DFT results

hexagonal lutetium yttrium iridium carbide (LuYIr6C4) [#191] was studied in RPBE, where its formation energy equals 0.1 eV/atom. Within DFT (PBEsol), monoclinic GaBAl2N2P2 [#6] is found to have a formation energy of -0.6 eV/atom. Within DFT (PBE), trigonal Au-Bi-In-Sn compound Au3Bi3In2Sn [#156] is found to have a formation energy of -0.1 eV/atom. Ga5P2As3 [Imm2] was studied in DFT (PBEsol), where its formation energy equals -0.3 eV/atom. monoclinic ordered PdTe0.5Se0.5S [#7] was studied in DFT (PBEsol), where its formation energy equals -0.3 eV/atom. tetragonal lead palladium arsenide (PbPd2As2) [#129] was studied in PET-MAD-S 1.6 (machine-learned potential), where its formation energy equals -0.2 eV/atom. A 2D form of rucklidgeite (PbBi2Te4) [#166] (1-layer) was studied in rev-vdW-DF2, where its formation energy equals -0.2 eV/atom. Ruddlesden-Popper Ba2PbO4 [#139] was studied in MACE-MPA-0 (machine-learned potential), where its formation energy equals -2.1 eV/atom. Within PBE+D3(BJ), orthorhombic magnesium cadmium zinc telluride (Mg2Cd3ZnTe6) [#21] (remark: doubtful: it includes the strain energy of another functional's geometry) is found to have a formation energy of -0.5 eV/atom. Within r2SCAN meta-GGA, Hf3GeSi4O16 [P1] is found to have a formation energy of -3.0 eV/atom. orthorhombic In2AlP2Sb [#44] was studied in PET-OMat-S (machine-learned potential), where its formation energy equals -0.2 eV/atom. Within PET-OMAD-S (machine-learned potential), Na3AsS2Se2 [P21] is found to have a formation energy of -0.7 eV/atom. Within revPBE, orthorhombic Zn3SeTe2 [#21] (remark: doubtful: it includes the strain energy of another functional's geometry) is found to have a formation energy of -0.5 eV/atom. Within PET-OMAD-S+D3(BJ) (machine-learned potential), a sheet of BiSb3Se3Te3 [Cm] (1 layer) is found to have a formation energy of -0.1 eV/atom. orthorhombic Au-Cu-In compound AuCuIn8 [#21] was studied in DFT (PBE), where its formation energy equals -0.1 eV/atom. Within MACE-MPA-0 (machine-learned potential), PtAs2 [P-3m1] (remark: doubtful: it relaxed to a cell whose proportions differ from the given one's by over 8%) is found to have a formation energy of -0.2 eV/atom. In the lab, PtAs2 (Pa-3) shows a formation enthalpy of -175.7 kJ/mol (powder, 298 K, torsion effusion decomposition pressures).